Q: What does HSEsol give for Mn5Si3O12 (space group Ia-3d)?
A: The μ_spin(Mn) is 4.37 μB.

Q: What does RPBE give for chalcopyrite CdGeAs2 (space group I-42d)?
A: The polycrystalline shear modulus G is 26.0 GPa, the isotropic Young's modulus is 65.8 GPa, the Poisson's ratio (polycrystalline average) is 0.267, the C11 is 73.0 GPa, the C12 is 34.2 GPa and the C13 is 36.0 GPa.
When CdGeAs2 (I-42d) is measured, the shear modulus is 28 GPa, the Young's modulus is 76.2 GPa, the Poisson's ratio is 0.315, the C11 is 94.5 GPa (tetragonal, single crystal, 298 K), the C12 is 59.6 GPa (chalcopyrite, single crystal, 290 K, ultrasonic wave velocity) and the C13 is 59.6 GPa (single crystal).